According to MACE-MPA-0 (machine-learned potential), SrSnZr2O6 [R3] has a cell volume per atom of 16.2 Å3/atom.

According to DFT (PBEsol), Ni3In [Pm-3m] (spins alternating (111) planes) has a cell volume per atom of 12.4 Å3/atom.

According to MACE-MPA-0+D3(BJ) (machine-learned potential), Hg₂KSb₂Tl [P3̄m1] has a cell volume per atom of 31.8 Å3/atom.

According to HSE06 hybrid DFT, B1 CdTe (+1.6% [001] uniaxial strain) has a cell volume per atom of 28.2 Å3/atom. Measurements on unstrained CdTe (F-43m) find a volume of 34.01 Å³/atom (diffraction).

According to r2SCAN meta-GGA, CrSi₄TaTi₄ [P3m1] (remark: doubtful) has a cell volume per atom of 17.8 Å3/atom.

According to HSE06+D3, C4Cl6Ge2O4Ru [P21/c] (at 2 GPa) has a cell volume per atom of 19.7 Å3/atom. Measurements on C4Cl6Ge2O4Ru (P21/c) at ambient pressure find a volume of 22.58 Å³/atom (diffraction).

According to DFT-LDA, GaLuO₃ [R3m] has a cell volume per atom of 12.2 Å3/atom.

At the vdW-DF3-opt1 level, MgMoN₂ [P6₃mc] shows a cell volume per atom of 10.8 Å3/atom. When MgMoN2 (P63/mmc) is measured, the volume is 9.68 Å³/atom (298 K, diffraction).

According to MEAM (force field), Fe₂Mn₃Ni₂ [Imm2] (pressurized to 20 GPa) has a cell volume per atom of 10.7 Å3/atom.

According to HSE06 hybrid DFT, Cs₂PbTe₂ [Ibam] (biaxial ε∥ = -1.2%, (001) plane) has a cell volume per atom of 51.2 Å3/atom.

At the EAM (force field) level, Co₂Pd₃Pt₃ [Fmmm] (remark: not the ground state) shows a cell volume per atom of 13.9 Å3/atom.

At the DFT (PBEsol) level, Be₃CdSe₂Te₂ [R3m] shows a cell volume per atom of 22.1 Å3/atom.

At the rVV10 level, Sn4S7Te [P3m1] shows a cell volume per atom of 24.4 Å3/atom.

According to r2SCAN meta-GGA, Bi₂Mn₆P [P6̄2m] has a cell volume per atom of 17.5 Å3/atom.

At the DFT (PBEsol) level, AuCl₃Mg [R3̄] shows a cell volume per atom of 22.3 Å3/atom.

According to r2SCAN meta-GGA, Ba₂O₁₀P₂U [C2/m] has a cell volume per atom of 15.7 Å3/atom. In experiments on Ba2O10P2U (C2/m), the volume is 15.35 Å³/atom (293 K, diffraction).

According to OFR2, B₃N₄Sc [Amm2] (Ima2 ordering) has a cell volume per atom of 8.1 Å3/atom.

At the r2SCAN meta-GGA level, Pb3CdSeTe3 [Cm] (at 2 GPa) shows a cell volume per atom of 30.6 Å3/atom.

At the MEAM (force field) level, Fe₃MnNi₈ [C2/m] shows a cell volume per atom of 11.3 Å3/atom.

According to vdW-DF-C09, CaIn₂Ir₂ [I4/mmm] (+2% [001] uniaxial strain) has a cell volume per atom of 21.6 Å3/atom.

According to HSE06 hybrid DFT, SiSm₂Zn [P4/mmm] has a cell volume per atom of 26.5 Å3/atom.

According to DFT (PBEsol), Ge₂NbTaZr₂ [Immm] (biaxial ε∥ = +2.4%, (001) plane) has a cell volume per atom of 18.8 Å3/atom.

At the r2SCAN+D3(BJ) level, C₆H₆N₂OS₂ [P2₁] (pressurized to 2 GPa) shows a cell volume per atom of 10.1 Å3/atom. When C6H6N2OS2 (P21) at ambient pressure is measured, the volume is 11.79 Å³/atom (203 K, diffraction).

According to r2SCAN meta-GGA, Al₄MgPd₅ [P4/mmm] (biaxial ε∥ = -2%, (100) plane) has a cell volume per atom of 14.4 Å3/atom.

At the MACE-MPA-0 (machine-learned potential) level, BaGeIrO₆ [P312] (biaxial ε∥ = +2%, (0001) plane) shows a cell volume per atom of 15.6 Å3/atom.

According to MACE-MPA-0 (machine-learned potential), Cu₂ReZn [P4/mmm] has a cell volume per atom of 13.1 Å3/atom.

According to DFT (PBEsol), Ba₂GaNbO₆ [Fm3̄m] has a cell volume per atom of 12.9 Å3/atom.

According to DFT (PBEsol), AlAsInP [Pmm2] (+1.5% [001] uniaxial strain) has a cell volume per atom of 24.1 Å3/atom.

According to HSE06 hybrid DFT, Au₂Ge₇La₄Ni₆Si [I4̄2m] (biaxial ε∥ = -1%, (001) plane) has a cell volume per atom of 17.5 Å3/atom.

At the DFT (PBEsol) level, Al₄CaN₈SrZn₄ [P1] shows a cell volume per atom of 11.8 Å3/atom.

According to DFT-LDA, AlPtV [P6₃/mmc] (FM state) has a cell volume per atom of 13.8 Å3/atom.

According to MACE-MPA-0+D3(BJ) (machine-learned potential), As₂Sb₂Se₃Te₃ [R3m] has a cell volume per atom of 26.8 Å3/atom.